Simulation summary

crystal, space group, system, functional, remark, result, measured
hexagonal VFeSi, "P-62m, no. 189", (120) slab, r2SCAN meta-GGA, -, surface energy per unit area 2.5 J/m^2, -
népouite (Ni3Si2O5(OH)4), "P31m, no. 157", -, "the RPA on parting layers (on PBEsol's orbitals, with r2SCAN+U+rVV10's spacing and relaxation)", -, exfoliation energy per unit area at the RPA level 31.2 meV Å⁻², -
monoclinic GdMo5O8, "P21/c, no. 14", -, r2SCAN+U, -, heat of formation -2.0 eV per atom, -
tetragonal Fe3Co4Si, "I4/mmm, no. 139", -, GGA-PBEsol, -, density 8.30 g/cm^3; decomposition energy (negative if stable) 11 meV per atom; electronic density of states at the Fermi level N(E_F) 0.74 per eV per atom, -
β-GaSe, "P63/mmc, no. 194", -, HSE06 hybrid DFT, -, calculated energy gap 1.9 eV, band gap 1.94 eV (photoconductivity onset)
Sr2GeTe2Se2, P21/m, -, r2SCAN+rVV10, -, atomic volume 31 Å³/atom, -
tetragonal V3PdCu, "I4mm, no. 107", -, r2SCAN meta-GGA, -, shear modulus 56 GPa; E 151 GPa, -
monoclinic Y2Ta3Ge4, "P21/c, no. 14", (100) slab, r2SCAN meta-GGA, "on (100), O next to Ta and Y, H to Ge and Ta", "ΔE‡_diss(H2O*, r²SCAN) 0.29 eV; r2SCAN saddle-point energy for H2O dissociation -0.727 eV", -
tetragonal Ba12V4O19, "P4/m, no. 83", -, r2SCAN meta-GGA, -, heat of formation -2.9 eV per atom, -
DyNi2P2, I4/mmm, "(001) surface, no spin", r2SCAN meta-GGA, -, surface energy per unit area 1.5 J/m^2, -
CdZn4Te5, I-4, -, G₀W₀@r2SCAN (with r2SCAN's spin-orbit coupling added), -, calculated minimum direct band gap (G0W0+SOC) 2.09 eV; calculated G0W0+SOC direct–fundamental gap difference 0.00 eV, -
cubic TaW7, "Im-3m, no. 229", interstitial N atom, r2SCAN meta-GGA, sensitive to the k-mesh, N–host binding energy for a single guest atom -0.81 eV, -
Zr3TaFe8, P3m1, -, r2SCAN meta-GGA, -, density 8.53 g/cm^3; decomposition energy (negative if stable) 17 meV per atom; cohesive energy 5.35 eV per atom; electronic density of states at the Fermi level N(E_F) 0.59 per eV per atom, -
Hf3Tc2Pd, P4/mmm, -, GGA-PBEsol, -, K_0 188 GPa, -
Cu15CdGa4, P4/mmm, (113) surface, r2SCAN meta-GGA, -, surface energy per unit area 1.4 J/m^2, -
triclinic Zr15WO32, "P1, no. 1", -, r2SCAN meta-GGA, -, atomic volume 11 Å³/atom, -
orthorhombic Sc6Rh2Al, "Immm, no. 71", -, r2SCAN meta-GGA, -, magnetization M 0.0 Bohr magnetons per atom, -
triclinic Ag2HgGeTe3S, "P1, no. 1", -, r2SCAN+rVV10, -, atomic volume 29 Å³/atom, -
tetragonal Sc2FeRh5B2, "P4/mbm, no. 127", (100) slab, RPBE, -, H adsorption energy (RPBE) -0.79 eV; S adsorption energy (RPBE) -2.571 eV; DFT-RPBE ΔΔE_ads(H − S) 1.78 eV, -
monoclinic ZrNbTe4, "C2/m, no. 12", -, r2SCAN+D4, -, K_0 27 GPa, -
KLi2SbS4, I-42m, -, r2SCAN+rVV10, -, magnetization M 0.0 Bohr magnetons per atom, -
cubic SrHfO3, "Pm-3m, no. 221", -, HSE06 hybrid DFT, -, calculated minimum direct band gap 5.65 eV, "SrHfO3 (Pnma): band gap 6.1 eV (film, spectroscopic ellipsometry)"
rhombohedral La4Ti3O12, "R-3, no. 148", element: O, "r2SCAN, initial state alone", -, average O 1s binding energy in the initial-state approximation 526.35 eV; span of 1s core-level energies over all oxygen sites without final-state effects 0.18 eV, -
tetragonal TiPt5Ga, "P4/mmm, no. 123", -, r2SCAN meta-GGA, -, atomic volume 16 Å³/atom, -